With DFT-r2SCAN, we obtain for cubic V6RuPd (Pm-3, No. 200) an atomic volume of 13.5 Å3/atom.
Calculations on monoclinic indium(II) selenide (C2/m, No. 12) (-4.5% uniaxial strain along [001]) with vdW-DF2 yield an atomic volume of 31.6 Å3/atom.
With DFT-PBEsol, we obtain for trigonal Al3NPAs (P3m1, No. 156) an atomic volume of 17.6 Å3/atom.
With DFT-PBEsol, we obtain for ZrHf2TaN4 (P2/m) an atomic volume of 11.2 Å3/atom.
Measurements on VIr (P4/mmm) find a volume of 13.79 Å³/atom (diffraction). Calculations on cubic VIr (Pm-3m, No. 221) with SCAN yield an atomic volume of 13.9 Å3/atom.
With DFT-PBEsol, we obtain for monoclinic Ba2LaZrO6 (C2/m, No. 12) (at 8 GPa) an atomic volume of 15.4 Å3/atom.
Calculations on orthorhombic indium orthoarsenate (Cmcm, No. 63) with MACE-MPA-0 (machine-learned potential) yield an atomic volume of 13.9 Å3/atom.
With DFT-r2SCAN, we obtain for HfS2 (Fd-3m) an atomic volume of 23.0 Å3/atom.
With r2SCAN+D3(BJ)-ATM+SOC, we obtain for Hf2GeN4 (I-42d) (+2.4% uniaxial strain along [001]) an atomic volume of 12.8 Å3/atom.
Calculations on Ti2Pt2SiGe (P-4m2) with PET-OMAD-S (machine-learned potential) yield an atomic volume of 16.9 Å3/atom.
With BEEF-vdW, we obtain for tetragonal ScPt6In (P4/mmm, No. 123) an atomic volume of 16.6 Å3/atom.
With DFT-PBEsol, we obtain for trigonal LaYGa2Zn2 (P-3m1, No. 164) an atomic volume of 20.9 Å3/atom.